First-principles data

wurtzite ZnO (#186) by LDA → volume 11.5 Å³ per atom [expt.: volume 11.90 Å³/atom (293 K, diffraction)]